Within r2SCAN+rVV10, Au3 Cu1 Rb3 in Cmcm is found to have a calculated band-gap energy of 0.00 eV. Within hybrid DFT (HSE06), MgAl2O4 spinel in Fd-3m is found to have a calculated band-gap energy of 7.21 eV. Mg1 O3 V1 in P-1 was studied in r2SCAN+U, where its calculated band-gap energy equals 1.38 eV. O6 Pb1 Si2 in P-31m was studied in DFT (r2SCAN), where its calculated band-gap energy equals 1.55 eV. When ZnGeN2 (Pna21) is measured, the band gap is 3.2 eV (powder, diffuse reflectance at room temperature). chalcopyrite ZnGeN2 was studied in evGW0, where its calculated band-gap energy equals 3.36 eV. Within r2SCAN+U, Nb2VO4 in Pnnm is found to have a calculated band-gap energy of 1.07 eV. Within HSEsol, C2 Li2 Sc1 Y1 in R3m is found to have a calculated band-gap energy of 1.51 eV. Within hybrid DFT (HSE06), O7 Ti3 Zn1 in Cc is found to have a calculated band-gap energy of 4.05 eV. Within DFT (r2SCAN), Ga2 Ir1 Zn1 in P42nm is found to have a calculated band-gap energy of 0.34 eV. Ba1 Te6 W6 in P-6 was studied in hybrid DFT (HSE06), where its calculated band-gap energy equals 0.00 eV. As4 Ru1 in P-1 was studied in hybrid DFT (HSE06), where its calculated band-gap energy equals 1.17 eV. Within hybrid DFT (HSE06), Cs1 In1 Rb1 Sb2 in Cmcm is found to have a calculated band-gap energy of 1.02 eV. Within hybrid DFT (HSE06), Be4 Hg1 Se3 Te1 in R3m is found to have a calculated band-gap energy of 0.00 eV. Li1 Mg1 N4 Sc1 W1 in Pc was studied in hybrid DFT (HSE06), where its calculated band-gap energy equals 3.23 eV. O4 Sb2 Zn1 in P21/c was studied in hybrid DFT (HSE06), where its calculated band-gap energy equals 3.21 eV. In2 Li2 Nb1 Rh2 Ta1 in R3m was studied in DD-r2SCANH with spin-orbit coupling, where its calculated band-gap energy equals 1.10 eV. When Mg1 O3 Zn2 (alloy, P63mc) is measured, the band gap is 3.99 eV (film, optical transmission). Within DD-r2SCANH with spin-orbit coupling, Mg1 O3 Zn2 in Immm is found to have a calculated band-gap energy of 4.68 eV. Experiment gives Ag1 In2 (C16, I4/mcm) a band gap of 0 eV (a metal, no gap). Within DFT (r2SCAN), Ag1 In2 in Fm-3m is found to have a calculated band-gap energy of 0.00 eV. Cs1 Ga5 Sb6 in Pnn2 was studied in hybrid DFT (HSE06), where its calculated band-gap energy equals 1.16 eV. As measured, ZrTiO4 (alloy, Pbcn) has a band gap of 3.65 eV (diffuse reflectance at room temperature). Within DD-r2SCANH with spin-orbit coupling, ZrTiO4 in I41/a is found to have a calculated band-gap energy of 5.32 eV. As measured, Ba1 S3 (P-421m) has an optical gap of 2.6 eV (give or take 0.1, at room temperature, from a Tauc plot of transmittance, on a polycrystalline film). Within hybrid DFT (HSE06), Ba1 S3 in P-421m is found to have a calculated band-gap energy of 2.47 eV. Within hybrid DFT (HSE06), Al1 Bi2 Ca1 Li1 in P3m1 is found to have a calculated band-gap energy of 0.00 eV. Within DFT (r2SCAN), O11 Sn1 Sr1 V2 W1 in Cc is found to have a calculated band-gap energy of 3.44 eV. B1 Mg1 O3 Rb1 in P213 was studied in hybrid DFT (HSE06), where its calculated band-gap energy equals 6.19 eV. Within optB86b-vdW, Te3 Y2 in P42/mmc is found to have a calculated band-gap energy of 0.00 eV. Within DFT (r2SCAN), Th4N4S3 in Amm2 is found to have a calculated band-gap energy of 2.00 eV. Li2Ti3Pd2AuIn3 in Imm2 was studied in HSEsol, where its calculated band-gap energy equals 0.79 eV. (C2H6)(CH4)(HCl)2(PBrF2) in P-1 was studied in r2SCAN+rVV10, where its calculated band-gap energy equals 5.15 eV. Within hybrid DFT (HSE06), Al3 Cd1 Li1 Sb4 in P-42m is found to have a calculated band-gap energy of 1.32 eV. Within hybrid DFT (HSE06), PaTa2B3O12 in P-1 is found to have a calculated band-gap energy of 4.81 eV. Within DD-r2SCANH with spin-orbit coupling, ZnB2Se4 in I-4 is found to have a calculated band-gap energy of 3.33 eV. Within r2SCAN+rVV10, Y3Pd7Au2 in P4/mmm is found to have a calculated band-gap energy of 0.00 eV.